{"formula": "Ga2O3", "sg": "R-3", "xc": "PBE0@PBE", "calculated smallest direct gap [eV]": 4.936, "lab value": "Ga2O3 (β, C2/m): smallest direct gap = 4.9 eV (ARPES)"}
{"formula": "cubic LaAlO₃", "sg": "Pm-3m", "xc": "GW (G0W0@PBE)", "calculated smallest direct gap [eV]": 4.990, "lab value": "LaAlO3 (perovskite, R-3c): band gap = 5.6 eV"}
{"formula": "ordered Sn₀.₅Ge₀.₅O₂", "sg": "Cmmm", "xc": "RPBE", "calculated smallest direct gap [eV]": 0.699}
{"formula": "GeSSe", "case": "ultrathin sheet", "xc": "rSCAN", "calculated smallest direct gap [eV]": 0.943}
{"formula": "Cu2ScAlO4", "sg": "P-3m1", "case": "on the lattice of Cu2GaAlO4", "xc": "DFT-PBE", "calculated smallest direct gap [eV]": 1.947}
{"formula": "HfSSe", "sg": "P3m1", "case": "under biaxial strain of -1.5% in the (0001) plane", "xc": "PBE+D3(BJ)", "calculated smallest direct gap [eV]": 1.380}
{"formula": "ordered Al₀.₇₅In₀.₂₅As", "sg": "P-43m", "case": "+1% strain along the [110] axis, no transverse cell relaxation", "xc": "HSE06@PBE", "calculated smallest direct gap [eV]": 1.780}
{"formula": "Na2Bi2S3Se", "sg": "Imm2", "xc": "DFT (LDA)", "calculated smallest direct gap [eV]": 0.760}
{"formula": "lonsdaleite Ge", "case": "under biaxial strain of -1.2% in the (0001) plane", "xc": "DFT (LDA)", "remark": "doubtful: the gap is so narrow that the bands may be crossed or inverted", "calculated smallest direct gap [eV]": 0.131}
{"formula": "ordered In₀.₅Ga₀.₅N", "sg": "P3m1", "case": "under biaxial strain of -2% in the (0001) plane", "xc": "DFT-PBEsol", "calculated smallest direct gap [eV]": 0.270, "lab value": "In0.5Ga0.5N (alloy, wurtzite, P63mc): band gap = 1.75 eV (film, 295 K, optical absorption)"}
{"formula": "Ba₂ZrSnO₆", "sg": "P4/mmm", "xc": "LAK", "calculated smallest direct gap [eV]": 4.578, "lab value": "BaZr0.5Sn0.5O3 (alloy, Pm-3m): band gap = 4.2 eV (UV-vis diffuse reflectance at room temperature)"}
{"formula": "Sc3AlN4", "sg": "Cm", "case": "on the lattice of Ga3AlN4", "xc": "r2SCAN+rVV10", "calculated smallest direct gap [eV]": 3.665}